Simulation summary

| Formula | Space group | Case | expt. | Functional | Remark | Result |
|---|---|---|---|---|---|---|
| tetragonal NaCuHgSnSe4 | I-4, #82 | under biaxial strain of -2.4% in the (110) plane | - | vdW-DF-C09 | - | E_strain 6.613 meV atom⁻¹; average in-plane stress (σ_xx + σ_yy)/2 (tensile > 0) -1.471 GPa |
| BaLu3 | P4/mmm | - | - | BEEF-vdW | - | bulk elastic modulus 28 GPa |
| tetragonal ordered In0.2Ga0.8As | I-4m2, #119 | - | In0.2Ga0.8As (alloy, F-43m): band gap 1.13 eV (film, 300 K, direct, epitaxial single crystal on (100) GaAs, n = 1e17 to 1e18 cm-3, electroreflectance) | PBEsol | doubtful: the gap is so narrow that the bands may be crossed or inverted | computed E_g 0.14 eV |
| RbCa3ZnPAs2 | Pmm2 | - | - | PBEsol+D3(BJ)+U | - | volume per atom 27.5 A^3/atom |
| orthorhombic CaRh2Sn2 | Fmmm, #69 | - | - | r²SCAN+rVV10 | - | density of states within about 0.4 eV of the Fermi energy 0.404 states/eV per atom |
| CoNiW2As4 | P-3m1 | on the lattice of CoNiW2P4 | - | r²SCAN+rVV10 | - | computed E_g 0.00 eV |
| tetragonal TiZn2Ge | P4/mmm, #123 | - | - | PET-MAD-S 1.6 (machine-learned potential) | without LO-TO splitting | highest phonon wavenumber at q = 0 (without LO–TO splitting) 270 1/cm |
| cubic BaAlZn2 | Fm-3m, #225 | - | - | r2SCAN | doubtful | density of states within about 0.2 eV of the Fermi energy 0.333 states/eV per atom |
| tetragonal HfTaC2 | P4/mmm, #123 | - | HfTaC2 (alloy, Fm-3m): Young's modulus 559.3 GPa | PET-OMAD-S (machine-learned potential) | - | arithmetic mean of the Voigt and Reuss shear moduli 168.0 GPa; VRH Young's modulus 416.8 GPa; elastic constant C11 476.5 GPa; elastic constant C12 224.4 GPa; elastic constant C13 95.38 GPa; elastic constant C33 624.6 GPa |
| tetragonal In5P2Bi3 | I-4m2, #119 | - | - | MACE-MPA-0 (machine-learned potential) | - | arithmetic mean of the Voigt and Reuss shear moduli 10.67 GPa; VRH Young's modulus 29.48 GPa; elastic constant C11 55.73 GPa; elastic constant C12 28.94 GPa; elastic constant C13 37.50 GPa; elastic constant C33 53.40 GPa |
| cubic CuInSn | F-43m, #216 | - | - | PBEsol | - | density of states within about 0.2 eV of the Fermi energy 0.366 states/eV per atom; average v_F 11.53 10⁵ m/s; arithmetic mean of the Voigt and Reuss shear moduli 25.13 GPa; VRH Young's modulus 67.60 GPa; elastic constant C11 113.2 GPa; elastic constant C12 52.61 GPa |
| KSrSb | P4/nmm | - | - | PBEsol | - | arithmetic mean of the Voigt and Reuss shear moduli 5.96 GPa; VRH Young's modulus 15.93 GPa; elastic constant C11 30.03 GPa; elastic constant C12 2.56 GPa; elastic constant C13 13.40 GPa |